- ordered LiBa0.5Ca0.5As [No. 164], on the lattice of Li2BaCaP2: PBE0 lowest optical phonon at the zone centre (negative if imaginary) 85.94 cm⁻¹
- Pb3SnCl8 [No. 8]: DFT (r2SCAN) mean electronic relative permittivity 4.063, long-wavelength refractive index (mean over directions) 2.016
- ZrSi2 [I4/mmm]: WC volume 16.3 Å³/atom; vs experimental value: ZrSi2 (Cmcm): volume = 16.71 Å³/atom (diffraction)
- scheelite HfGeO4, +2.4% uniaxial strain along [100]: PET-OMat-S (machine-learned potential) volume 10.6 Å³/atom; vs experimental value: unstrained HfGeO4 (I41/a): volume = 10.34 Å³/atom (diffraction)
- In4P2AsSb [P3m1]: DFT-PBEsol bulk modulus 56 GPa
- ordered RbTa0.5Nb0.5O3 [No. 44]: SOGGA (remark: doubtful) hole mass (harmonic mean over directions) 1.615 m_e
- CdGe2O5 [No. 15]: SevenNet-0 (machine-learned potential) formation energy -1.55 eV/atom
- In3GaSe2S2 [R3m]: rVV10 lowest optical phonon at the zone centre (negative if imaginary) 20.59 cm⁻¹
- WSTe [R3m], +1% biaxial strain in the (0001) plane: SevenNet-0+D3(BJ) (machine-learned potential) volume 20.4 Å³/atom
- C15 TiCo2 [Fd-3m], +2% biaxial strain in the (110) plane: MEAM (force field) volume 12.5 Å³/atom; vs experimental value: unstrained TiCo2 (Fd-3m): volume = 12.55 Å³/atom (diffraction)
- Sr2LuAgF8 [I4/mmm]: DFT (LDA) (remark: doubtful) hole mass (harmonic mean over directions) 6.849 m_e
- rocksalt BP: DFT-PBEsol volume 9.9 Å³/atom; vs experimental value: BP (F-43m): volume = 11.77 Å³/atom (diffraction)
- HfS2 [No. 29]: PBEsol0 lowest optical phonon at the zone centre (negative if imaginary) 74.17 cm⁻¹
- tetragonal SrHfO3 [I4/mcm], +1.5% biaxial strain in the (110) plane: LC-ωPBE computed smallest direct gap 11.13 eV; vs experimental value: SrHfO3 (Pnma): band gap = 6.1 eV (film, spectroscopic ellipsometry)
- Au2Ni2La3 [No. 12]: DFT (r2SCAN) volume 24.0 Å³/atom
- ordered Y3Sn0.5Ge0.5C [No. 225]: DFT (LDA) density of states within about 0.2 eV of the Fermi level 0.381 states/eV per atom